First-principles data

Compound	Symmetry	System	Method	Result	experiment
Hf-Zn compound HfZn2	Fd-3m	same cell size and shape as HfW2	DFT-r2SCAN	intrinsic resistivity at 300 K 61.7 μΩ·cm	-
stishovite (SiO2)	P4_2/mnm	at 16 GPa	DFT-PBEsol	theoretical direct gap Eg,dir 6.164 eV	SiO2 (P42/mnm) at ambient pressure: optical gap = 8.75 eV (single crystal, 290 K, optical absorption threshold)